DFT results

Task: estimate the DFT (PBEsol) result for ZrSc2MgO6 (P21/c).
Answer: hole mass (harmonic mean over directions) 0.996 m_e

Task: estimate the DFT-LDA result for Si5Ge2CSn2 (Imm2) (at 6 GPa).
Answer: density of states at the Fermi level 0.129 states/eV per atom

Task: estimate the DFT-LDA result for SnSi2Ge3 (P3m1) (under uniaxial strain of +1% in the [0001] direction).
Answer: lattice constant a 4.010 Å, lattice constant c 9.961 Å, density 4.701 g/cm³, mean distance to the nearest neighbour 2.421 Å, shortest distance from Ge to its first shell of neighbours 2.376 Å and longest distance from Ge to its first shell of neighbours 2.631 Å

Q: What does DFT (PBEsol) give for cesium hexafluoroniobate (CsNbF6) (R-3) (under uniaxial strain of -0.5% in the [0001] direction)?
A: The volume is 18.6 Å³/atom.
When unstrained CsNbF6 (R-3) is measured, the volume is 18.22 Å³/atom (diffraction).

Q: What does DFT (PBE) give for NbZrSr2O6 (P4/mmm)?
A: The density of states within about 0.2 eV of the Fermi level is 0.219 states/eV per atom.

Q: What does DFT-LDA give for GaIn2ScO6 (R3) (under uniaxial strain of -2.4% in the [11-20] direction)?
A: The theoretical band gap is 2.58 eV.

Task: estimate the DFT (PBE) result for Ru2Cu3Al5 (P4/mmm).
Answer: lowest optical phonon at the zone centre (negative if imaginary) 78.83 cm⁻¹

Task: estimate the DFT (PBE) result for Ba2SI2 (Ibam) (under uniaxial strain of -3% in the [010] direction).
Answer: energy relative to the unstrained cell 3.530 meV/atom and uniaxial stress, positive in tension -0.818 GPa

Task: estimate the GFN1-xTB (tight binding) result for h-boron nitride (P63/mmc) (at 1.5 GPa).
Answer: volume 8.5 Å³/atom
Experimentally, BN (P63/mmc) at ambient pressure has a volume of 9.04 Å³/atom (diffraction).

Task: estimate the r2SCAN meta-GGA result for ordered PtSb0.5As0.5 (P-6m2) (ε_biax = -1% in the (0001) plane).
Answer: theoretical band gap 0.00 eV

Task: estimate the PBE+D3(BJ) result for NbPCl (P-6m2) (at 6 GPa).
Answer: change in volume -8.285 %

Q: What does DFT (PBE) give for hafnium germanate (HfGeO4) (P-4m2)?
A: The lowest optical phonon at the zone centre (negative if imaginary) is 30.66 cm⁻¹.